First-principles data

According to PBE0, CuInF4 [C2/m] (-2.4% biaxial strain in the (001) plane, other dimensions held) (remark: doubtful: the step to a band edge, which was taken from another method's bands, may not hold here) has a theoretical VBM–CBM gap of 1.2 eV.

According to PET-OMAD-S (machine-learned potential), Cs$_{3}$BiSbBr$_{9}$ [P3m1] (uniaxially strained by -2.4% along [1$\bar{1}$00]) has a strain energy per atom of 0.955 meV atom⁻¹ and a stress along the uniaxial loading direction (positive for tension) of -0.358 GPa.

At the DFT-PBE level, TaCrN2 [Pmm2] shows an atomic volume of 10 Å^3/atom.

At the SevenNet-l3i5 (machine-learned potential) level, MgCdZn2S4 [Amm2] shows a bulk modulus B$_{0}$ of 54 GPa.

At the DFT-PBE level, Y$_{3}$FeB$_{7}$ [Cmcm] shows a highest spin moment of any atom of 0.000 Bohr magnetons.

According to DFT-PBE, Mg$_{2}$LuCo$_{9}$ [P6$_{3}$/mmc] has an atomic volume of 13 Å^3/atom.

According to r2SCAN+D3(BJ), MoSeS [P$\bar{3}$m1] (+0.8% isotropic strain within the (0001) plane) has a hole effective mass (harmonic mean over directions) of 0.772 m_0, a strain energy per atom of 1.779 meV atom⁻¹ and a half-trace of the in-plane stress tensor (compression negative) of 2.006 GPa.

At the DFT-PBEsol level, Li2TaNbO6 [R-3] shows a theoretical VBM–CBM gap of 2.7 eV.

At the DFT-PBE level, NiCu$_{4}$Zn$_{5}$ [P4/mmm] (-0.8% isotropic strain within the (001) plane) shows a density of states within about 0.2 eV of the Fermi energy of 0.333 states/eV per atom and a half-trace of the in-plane stress tensor (compression negative) of -0.143 GPa.

At the DFT-PBE level, LaMgBiSb [P4/nmm] shows a length of lattice vector a of 4.567 angstrom, a unit-cell edge length c of 11.23 angstrom, a volumetric mass density of 7.003 g/cc and an average nearest-neighbor distance of 3.147 angstrom.

Measurements on unstrained Zn3In2S6 (P3m1) find a volume of 22.29 Å³/atom (diffraction). According to rev-vdW-DF2, Zn3In2S6 [P3m1] (+2.25% uniaxial strain along [1-100]) has an atomic volume of 22 Å^3/atom.

At the WC level, InBi [Pmmn] (-3% isotropic strain within the (001) plane) (remark: doubtful: it includes the strain energy of another functional's geometry) shows a strain energy per atom of 8.330 meV atom⁻¹.